Computed values

compound	symmetry	system	method	remark	result	experimental value
MoCrO6	Pm	-	DFT (PBE)	-	calculated smallest direct gap 2.292 eV	-
MnN	Fm-3m	-	MACE-MPA-0 (machine-learned potential)	not the ground state	bulk modulus 98 GPa	MnN (I4/mmm): bulk modulus 173 GPa (powder, X-ray diffraction in a diamond anvil cell)
Ti2Nb3CN4	Immm	+2.4% (010) biaxial strain, out-of-plane dimension fixed	DFT (PBEsol)	doubtful	energy relative to the unstrained cell 25.86 meV/atom	-
double perovskite MgPb2TeO6	Fm-3m	+1% (001) biaxial strain, out-of-plane dimension fixed	CHGNet 0.3.0 (machine-learned potential)	-	energy relative to the unstrained cell 1.952 meV/atom; mean in-plane stress, positive in tension 2.281 GPa	-
KSrFe4As4	C2/m	-	DFT (PBEsol)	-	density of states within about 0.2 eV of the Fermi level 0.807 states/eV per atom	-
K2TaNbO6	R3m	-	DFT (PBEsol)	-	mean electron mass 0.46 electron masses	-
Sr2GaAl2Ge	Pmm2	-	PET-OMat-S (machine-learned potential)	-	energy of formation -0.44 eV per atom	-
MoReS2Te2	Imm2	-	DFT (PBEsol)	-	lattice constant a 6.951 Å; lattice constant b 7.231 Å; lattice constant c 10.19 Å; density 7.803 g/cm³; mean distance to the nearest neighbour 2.483 Å; shortest distance from Mo to its first shell of neighbours 2.340 Å	-
Fe5Ni2Pt	Pm	at p = 6 GPa	DFT (PBEsol)	-	density of states within about 0.2 eV of the Fermi level 1.078 states/eV per atom; spin polarisation near the Fermi level -40.11 %; largest spin moment on one atom 2.540 μB	-
zinc-blende SnGe	-	at p = 4 GPa	DFT (PBEsol)	-	volume 26.7 Å³ per atom	-
HfO2	P42/nmc	-3% biaxial strain in the (001) plane	DFT (PBEsol)	-	lattice constant a 3.446 Å; lattice constant c 5.210 Å; density 11.30 g/cm³; mean distance to the nearest neighbour 2.027 Å; shortest distance from O to its first shell of neighbours 2.027 Å; longest distance from O to its first shell of neighbours 2.027 Å	unstrained HfO2 (tetragonal, P42/nmc): density 10.1 g/cm³
In2Ga8As5Sb5	Cm	+2% (001) biaxial strain, out-of-plane dimension fixed	DFT (PBEsol)	doubtful	energy relative to the unstrained cell 8.286 meV/atom	-
PdNiTe4	P2/m	-	PBE+D3(BJ)	-	volume 22.8 Å³ per atom	-
In3Ga2AlAs6	P-4m2	uniaxially strained by +3.6% along [100]	DFT (PBEsol)	-	energy relative to the unstrained cell 8.162 meV/atom; uniaxial stress, positive in tension 2.839 GPa	-
Ga3PAs2	P3m1	uniaxially strained by -3% along [1-100]	DFT (PBEsol)	-	mean electron mass 0.29 electron masses	-
YAg2	I4/mmm	+1.5% shear, axes [110] and [001]	r2SCAN meta-GGA	-	density of states within about 0.2 eV of the Fermi level 0.384 states/eV per atom; mean Fermi velocity 6.022 10⁵ m/s; energy relative to the unstrained cell 0.443 meV/atom; shear stress 0.461 GPa	-
GaP	R-3m	-	r2SCAN meta-GGA	-	lowest optical phonon at the zone centre (negative if imaginary) 81.89 cm⁻¹	-
TiVO4	Pmn2_1	-	DFT (PBE)	-	largest spin moment on one atom 0.963 μB; energy relative to the I-4m2 structure -1.97 meV/atom	-
Li2Mg4PtNi	R-3m	-	PW91	-	density of states within about 0.2 eV of the Fermi level 0.419 states/eV per atom	-
CoPtPdNi	Pm	+1% (001) biaxial strain	PET-OMat-S (machine-learned potential)	-	energy relative to the unstrained cell 1.853 meV/atom; mean in-plane stress, positive in tension 2.172 GPa	-
NbN	Fm-3m	on the lattice of ZrN	PET-OMAD-S (machine-learned potential)	-	bulk modulus 184 GPa	unstrained NbN (Fm-3m): bulk modulus 292 GPa (single crystal, from measured single-crystal elastic constants)
Mg2STe	P3m1	-1% biaxial strain in the (0001) plane	DFT (PBEsol)	without LO-TO splitting	top optical phonon 366 cm⁻¹	-
NaFeO2	C2/m	-2% (001) biaxial strain	r2SCAN meta-GGA	-	net moment 0.00 μB per atom	unstrained NaFeO2 (R-3m): saturation moment per atom 1.25 μB (in a saturating field, pulsed-field magnetization to 25 T)
Co	Fm-3m	spins ferromagnetic	rSCAN	-	net moment 1.85 μB per atom	Co (fcc, Fm-3m): saturation moment per atom 1.7 μB (bulk phase value)
SiGe7	Pmm2	-	SevenNet-l3i5 (machine-learned potential)	-	energy of formation 0.00 eV per atom	-
2H-CuGaO2	P63/mmc	+3% biaxial strain in the (0001) plane	WC	-	volume 11.5 Å³ per atom	unstrained CuGaO2 (R-3m): volume 11.32 Å³/atom (diffraction)
KAlHf2O6	P4/mmm	-	MACE-MPA-0 (machine-learned potential)	-	volume 13.8 Å³ per atom	-
B20 RuGe	P2_13	-1% (111) biaxial strain	SevenNet-0 (machine-learned potential)	-	energy relative to the unstrained cell 1.298 meV/atom; mean in-plane stress, positive in tension -1.503 GPa	-
TaWS4	P-3m1	-	PBE+D3(BJ)	-	calculated band gap 0.00 eV	-
LaAgZnAs2	P3m1	-	DFT (PBEsol)	without LO-TO splitting	top optical phonon 194 cm⁻¹	-
WMoS3Se	Cm	-3% biaxial strain in the (100) plane	GFN1-xTB (tight binding)	doubtful	mean electron mass 0.74 electron masses	-
SnSi4C3Ge2	R3m	at p = 1.5 GPa	DFT (PBE)	-	calculated band gap 0.00 eV	-